Simulation summary

Ca4Bi6O13 [Amm2] by MACE-MPA-0 (machine-learned potential) => cell volume per atom 17 Å³/atom
Mn₂GaBi₃ [P4̄m2] by PET-OMat-S (machine-learned potential) => cell volume per atom 23 Å³/atom
ScNi₂Si [P6₃/mmc] by r2SCAN-L => cell volume per atom 14 Å³/atom
BeSeO₄ [I4̄] by rSCAN => cell volume per atom 13 Å³/atom
Zn₂Cd₃SSe₄ [Imm2], +1.5% biaxial strain in the (001) plane by Stillinger-Weber (force field) => cell volume per atom 25 Å³/atom
Y₃PdAg₂ [P4/mmm] by r²SCAN => cell volume per atom 23 Å³/atom
MnB2 [P63/mmc] by HSE06 (remark: doubtful) => cell volume per atom 9 Å³/atom [measured: MnB2 (P6/mmm): volume = 7.92 Å³/atom (diffraction)]
RbNaO [F4̄3m] by SevenNet-0 (machine-learned potential) => cell volume per atom 21 Å³/atom